Calculated properties

Task: estimate the MACE-MPA-0 (machine-learned potential) result for lanthanum yttrium oxide (La3YO6) in Pm.
Answer: formation energy from the elements -3.6 eV per atom

Task: estimate the PET-OMat-S (machine-learned potential) result for SnGe3S4 in C2/m (under biaxial strain of -3% in the (001) plane, other dimensions fixed).
Answer: strain energy per atom 17.91 meV/atom and mean biaxial stress (tension positive) -4.886 GPa

Task: estimate the EAM (force field) result for Co3Au in Pm-3m (+3% uniaxial strain along [111]).
Answer: strain energy per atom 7.228 meV/atom and tension-positive uniaxial stress 6.148 GPa

Task: estimate the DFT-LDA result for Ru2B3 in P63/mmc (+1% biaxial strain in the (10-10) plane).
Answer: cell volume per atom 9 Å3/atom
In experiments on unstrained Ru2B3 (P63/mmc), the volume is 9.36 Å³/atom (diffraction).